DFT results

When ScGaN2 [R-3m] (on the lattice of ScInN2) is calculated with r2SCAN (remark: without LO-TO splitting), the highest phonon wavenumber at q = 0 (without LO–TO splitting) is 544 cm^-1.
When SnPtS4 [C2/m] (+1.5% biaxial strain in the (001) plane) is calculated with PBE+D3(BJ) (remark: without LO-TO splitting), the highest phonon wavenumber at q = 0 (without LO–TO splitting) is 329 cm^-1.
We ran WC on CsLaCl4 [R-3m] (at 6 GPa) (remark: without LO-TO splitting) and found that its highest phonon wavenumber at q = 0 (without LO–TO splitting) is 280 cm^-1.
When ZrHfN2 [R-3m] is calculated with MACE-MPA-0 (machine-learned potential), the average volume per atom is 11.9 Å3/atom.
As measured, VN (Fm-3m) has a volume of 8.82 Å³/atom (293 K, diffraction). When cubic VN is calculated with PBEsol, the average volume per atom is 8.5 Å3/atom.
When GaAlPSb [R3m] is calculated with PET-OMat-S (machine-learned potential), the heat of formation is -0.28 eV per atom.
We ran GW (G0W0 from PBE) on LuNbO4 [P-4m2] (at 20 GPa) (remark: doubtful: the step to a band edge, which was taken from another method's bands, may not hold here) and found that its calculated energy gap is 0.44 eV.
We ran PBE on ZrTa2Ni3Si6 [Immm] and found that its total magnetic moment per atom is 0.00 μB/atom.
When a freestanding sheet of RuOCl2 is calculated with PBE (remark: without LO-TO splitting), the highest phonon wavenumber at q = 0 (without LO–TO splitting) is 782 cm^-1.
We ran GW (G0W0 from PBE) on LiCaP [P-62m] (+2% biaxial strain in the (0001) plane) and found that its calculated lowest direct band-gap energy E_dir is 2.556 eV.
When K2TaNbO6 [P4mm] (+1.6% biaxial strain in the (001) plane) is calculated with PBE, the cell length a is 4.076 Å, the unit cell dimension c is 8.088 Å, the density is 5.538 g/cm³, the nearest-neighbor distance averaged over all atoms is 2.145 Å, the shortest O–neighbor distance in the first coordination shell is 1.902 Å and the largest O–ligand distance in the first coordination shell is 2.040 Å.
When Au2P3 (C2/m) is measured, a = 5.863, b = 14.439, c = 4.674 Å (X-ray diffraction, on the paper's own axes). When Au2P3 [C2/m] (at 1.5 GPa) is calculated with PBE, the cell length a is 5.890 Å, the lattice constant b is 14.52 Å, the unit cell dimension c is 4.720 Å, the density is 8.438 g/cm³, the nearest-neighbor distance averaged over all atoms is 2.270 Å and the shortest Au–neighbor distance in the first coordination shell is 2.351 Å.
When hexagonal Laves phase YOs2 (-4.5% biaxial strain in the (0001) plane) is calculated with PBEsol, the average volume per atom is 16.6 Å3/atom.
When MgTaReZn [F-43m] is calculated with MACE-MPA-0 (machine-learned potential), the longitudinal sound velocity vl (polycrystalline) is 4.347 km s⁻¹, the S-wave velocity of the polycrystalline material is 2.004 km s⁻¹ and the Debye temperature from elastic wave velocities is 267.8 K.
We ran PBE on a freestanding sheet of Sn2ZnO3 (+4% biaxial strain in its plane) and found that its nearest-neighbor distance averaged over all atoms is 2.148 Å, its geometric thickness (center to center of the outermost atoms) is 2.637 Å, its shortest Zn–neighbor distance in the first coordination shell is 2.011 Å and its largest Zn–ligand distance in the first coordination shell is 2.073 Å.
We ran PBE on RuCo3GeSi3 [R3] (-0.8% uniaxial strain along [11-20]) and found that its average DOS within approximately ±0.2 eV of the Fermi level is 0.557 states/eV per atom, its spin polarisation near the Fermi level is -52.37 %, its largest local magnetic moment (spin contribution) is 0.311 μB, its strain energy is 0.554 meV/atom and its longitudinal stress in uniaxial tension (+) or compression (−) is -1.962 GPa.